Simulation summary

* ScMnGa (P-62m): r²SCAN largest site-resolved magnetic moment 3.79 Bohr magnetons, net magnetization 0.00 T, absolute value of the spin polarization at E_F 0.0 %, energetic preference for ferromagnetism over the lowest-lying alternative ordering -112 meV per magnetic atom
* Li8Ba2Cd9 (R-3m): r²SCAN largest site-resolved magnetic moment 0.07 Bohr magnetons, net magnetization 0.02 T, absolute value of the spin polarization at E_F 9 %, energetic preference for ferromagnetism over the lowest-lying alternative ordering 17 meV per magnetic atom
* szomolnokite (FeSO4·H2O) (C2/c): r²SCAN largest site-resolved magnetic moment 3.42 Bohr magnetons, net magnetization 0.00 T, energetic preference for ferromagnetism over the lowest-lying alternative ordering -14 meV per magnetic atom
* Li4Fe3MoO8 (C222): r2SCAN+U largest site-resolved magnetic moment 3.94 Bohr magnetons, net magnetization 0.00 T, energetic preference for ferromagnetism over the lowest-lying alternative ordering -122 meV per magnetic atom
* Cu3MnO5 (C2221): r²SCAN largest site-resolved magnetic moment 2.92 Bohr magnetons, net magnetization 0.00 T, absolute value of the spin polarization at E_F 100 %, energetic preference for ferromagnetism over the lowest-lying alternative ordering -34 meV per magnetic atom
* NiMn2P3O9F3 (Cmc21): r2SCAN+rVV10 largest site-resolved magnetic moment 4.12 Bohr magnetons, net magnetization 0.00 T, energetic preference for ferromagnetism over the lowest-lying alternative ordering -7 meV per magnetic atom
* Gd2NHCl2 (Pccm): GGA-PBE largest site-resolved magnetic moment 6.74 Bohr magnetons, net magnetization 0.00 T, energetic preference for ferromagnetism over the lowest-lying alternative ordering -8 meV per magnetic atom
* BiMnO3 (C2/c): r²SCAN largest site-resolved magnetic moment 3.80 Bohr magnetons, net magnetization 0.76 T, absolute value of the spin polarization at E_F 100 %, energetic preference for ferromagnetism over the lowest-lying alternative ordering 54 meV per magnetic atom; vs experimental value: saturation moment per atom = 0.72 μB (monoclinic perovskite); BiMnO3 (monoclinic perovskite, C2): ordered moment = 3.2 μB (for Mn, 20 K, neutron powder diffraction)
* ScTaFe4 (F-43m): r²SCAN largest site-resolved magnetic moment 2.45 Bohr magnetons, net magnetization 1.02 T, absolute value of the spin polarization at E_F 11 %; vs experimental value: ScTaFe4 (alloy, P63/mmc): ordered moment = 0.32 μB (for Fe, 1.5 K, neutron powder diffraction)
* Mg3MnO4 (Pm-3m): r2SCAN+rVV10 largest site-resolved magnetic moment 4.07 Bohr magnetons, net magnetization 0.00 T, energetic preference for ferromagnetism over the lowest-lying alternative ordering -123 meV per magnetic atom
* FeTaV2O8 (Cm): r2SCAN+U largest site-resolved magnetic moment 3.90 Bohr magnetons, net magnetization 0.00 T, energetic preference for ferromagnetism over the lowest-lying alternative ordering -28 meV per magnetic atom
* Li3Mn4O8 (C2/m): r2SCAN+U (remark: the magnetic order is undecided) largest site-resolved magnetic moment 3.32 Bohr magnetons, net magnetization 0.00 T, energetic preference for ferromagnetism over the lowest-lying alternative ordering -31 meV per magnetic atom
* RbCrS2 (R-3m): r²SCAN (remark: the magnetic order is undecided) largest site-resolved magnetic moment 2.86 Bohr magnetons, net magnetization 0.40 T, energetic preference for ferromagnetism over the lowest-lying alternative ordering 0.0 meV per magnetic atom
* FeCrF6 (P21/c): r2SCAN+U largest site-resolved magnetic moment 4.08 Bohr magnetons, net magnetization 0.00 T, energetic preference for ferromagnetism over the lowest-lying alternative ordering -59 meV per magnetic atom
* NaRhF6 (R-3): r²SCAN largest site-resolved magnetic moment 1.01 Bohr magnetons, net magnetization 0.21 T, energetic preference for ferromagnetism over the lowest-lying alternative ordering 0.0 meV per magnetic atom
* Na2FeNbO6 (P21/c): GGA-PBE largest site-resolved magnetic moment 2.01 Bohr magnetons, net magnetization 0.00 T, absolute value of the spin polarization at E_F 0.0 %, energetic preference for ferromagnetism over the lowest-lying alternative ordering -56 meV per magnetic atom
* Fe2CoSi2 (C2/m): r²SCAN largest site-resolved magnetic moment 2.85 Bohr magnetons, net magnetization 0.67 T, absolute value of the spin polarization at E_F 90 %, energetic preference for ferromagnetism over the lowest-lying alternative ordering 369.9 meV per magnetic atom
* Na3VF6 (P21/c): r2SCAN+U (remark: the magnetic order is undecided) largest site-resolved magnetic moment 1.54 Bohr magnetons, net magnetization 0.19 T, energetic preference for ferromagnetism over the lowest-lying alternative ordering 0.0 meV per magnetic atom
* LiCoCrO3 (C2/m): r2SCAN+U largest site-resolved magnetic moment 2.61 Bohr magnetons, net magnetization 1.29 T, energetic preference for ferromagnetism over the lowest-lying alternative ordering 7 meV per magnetic atom
* Eu2Ga3Si (P6/mmm): r²SCAN largest site-resolved magnetic moment 6.84 Bohr magnetons, net magnetization 1.20 T, absolute value of the spin polarization at E_F 54 %, energetic preference for ferromagnetism over the lowest-lying alternative ordering 5 meV per magnetic atom
* LiCrW2O8 (P2): r²SCAN largest site-resolved magnetic moment 2.38 Bohr magnetons, net magnetization 0.00 T, energetic preference for ferromagnetism over the lowest-lying alternative ordering -7 meV per magnetic atom
* Sn2TcO6 (P42/mnm): r²SCAN largest site-resolved magnetic moment 1.75 Bohr magnetons, net magnetization 0.00 T, energetic preference for ferromagnetism over the lowest-lying alternative ordering -11 meV per magnetic atom
* Ba3Mn2O8 (R-3m): r²SCAN largest site-resolved magnetic moment 1.44 Bohr magnetons, net magnetization 0.00 T, energetic preference for ferromagnetism over the lowest-lying alternative ordering -3 meV per magnetic atom
* CuMgNi3O5 (C2/m): r²SCAN largest site-resolved magnetic moment 1.60 Bohr magnetons, net magnetization 0.00 T, energetic preference for ferromagnetism over the lowest-lying alternative ordering -148 meV per magnetic atom